Calculated properties

Within PET-MAD-S 1.6 (machine-learned potential), galena (PbS) [Fm-3m] (+0.5% biaxial strain in the (110) plane) is found to have an elastic strain energy of 0.422 meV/atom and a mean in-plane stress (negative in compression) of 0.489 GPa. CrHfCN [Imma, orthorhombic] was studied in PBEsol (remark: doubtful: it relaxed to a cell whose proportions differ from the given one's by over 8%), where its net magnetic moment μ equals 0.5 Bohr magnetons per atom. Within HSE06+D3(BJ), VSn4Te10 [P-3m1] (-2% uniaxial strain along [11-20]) is found to have a N(E) within ~0.4 eV of EF of 0.367 states/eV per atom, a spin polarisation near the Fermi level of 3.57 %, a highest spin magnetic moment among all atomic sites of 2.111 μ_B, an elastic strain energy of -0.965 meV/atom and a longitudinal stress in uniaxial tension (+) or compression (−) of -0.228 GPa. Within mBEEF, baddeleyite-type titanium dioxide [P21/c, monoclinic] (+3% uniaxial strain along [010], other dimensions held) is found to have a calculated band-gap energy of 2.8 eV. Experiment gives unstrained TiO2 (anatase, I41/amd) a band gap of 3.3 eV (powder, UV-vis diffuse reflectance). Ir3Cu7 [Cm] was studied in SevenNet-l3i5 (machine-learned potential), where its E_form equals 0.1 eV atom⁻¹. Within MACE-MPA-0 (machine-learned potential), Ag2CoSnS4 [I-4, tetragonal] is found to have a cell volume per atom of 23 Å³/atom. CoPtCuAl3 [Pmm2, orthorhombic] was studied in PET-OMat-S (machine-learned potential), where its E_form equals -0.2 eV atom⁻¹. Within r²SCAN, Ag7Cu [P4/mmm, tetragonal] (+2% biaxial strain in the (110) plane) is found to have a strain component in the direction normal to (110) of -2.778 %. LiAg2InCl6 [R3, rhombohedral] was studied in WC, where its average electron effective mass equals 0.42 m_0. Within r²SCAN, Hf3ZrSi2Te2 [P3m1] is found to have a N(E) within ~0.2 eV of EF of 0.249 states/eV per atom, a G_Hill of 61.15 GPa, a polycrystalline Young's modulus (Hill) of 154.1 GPa, a C11 of 159.9 GPa, a C12 of 74.71 GPa and a C13 of 78.74 GPa. lithium tantalate [Pnma, orthorhombic] (at 12 GPa) was studied in rev-vdW-DF2, where its calculated band-gap energy equals 3.2 eV. As measured, LiTaO3 (R3c) at ambient pressure has a band gap of 4.7 eV. Within r²SCAN, ZnGe3C2 [P3m1] is found to have a cell volume per atom of 15 Å³/atom. Within r2SCAN+rVV10, La2AgHg [Fm-3m, cubic] is found to have a cell volume per atom of 28 Å³/atom. Within EV93, C16H8N2 [P-1, triclinic] (at 1 GPa) is found to have an average electron effective mass of 2.36 m_0. Within HSE06, AuAlS2 [P42/m, tetragonal] is found to have an a of 6.273 Å, a lattice parameter c of 6.002 Å, a density of 4.051 g/cc and an average nearest-neighbor distance ⟨dNN⟩ of 2.288 Å. Ti2Rh2Co2ZnAl [P-4m2] (P-4m2 order with 67% unlike pairs) was studied in PBEsol, where its N(E) within ~0.4 eV of EF equals 0.657 states/eV per atom and its E_rel (reference: P-4m2 ordering, 100% unlike pairs) equals 51.79 meV/atom. cobalt disilicide [Pnnm, orthorhombic] was studied in PBEsol+DMFT, where its calculated band-gap energy equals 0.0 eV. Within LAK, CsNa2TaSe3O [Cm, monoclinic] (at 1 GPa) is found to have a calculated direct band gap of 3.141 eV. Within PBEsol, ZnInGaSe2Te2 [C2, monoclinic] is found to have a cell volume per atom of 28 Å³/atom. Within CAM-B3LYP, LiTaS3 [Pnma, orthorhombic] (+3% biaxial strain in the (010) plane) is found to have a calculated band-gap energy of 4.5 eV. TiVGe2 [Pmm2, orthorhombic] (+1.5% biaxial strain in the (100) plane) was studied in PBEsol, where its N(E) within ~0.2 eV of EF equals 0.622 states/eV per atom, its average electron speed at the Fermi level equals 4.158 10⁵ m/s, its elastic strain energy equals 4.164 meV/atom and its mean in-plane stress (negative in compression) equals 3.276 GPa. Mg2Co5O7 [Imm2, orthorhombic] was studied in PET-OMat-S (machine-learned potential), where its bulk modulus B0 equals 120 GPa. Within r²SCAN, Hf2AlN [R3m] is found to have a N(E) within ~0.2 eV of EF of 0.328 states/eV per atom and an average electron speed at the Fermi level of 5.566 10⁵ m/s. Ni3AuCu2Sn2 [Amm2, orthorhombic] (+3% uniaxial strain along [001], other dimensions held) was studied in r²SCAN, where its N(E) within ~0.2 eV of EF equals 0.547 states/eV per atom, its elastic strain energy equals 6.615 meV/atom and its longitudinal stress in uniaxial tension (+) or compression (−) equals 5.051 GPa.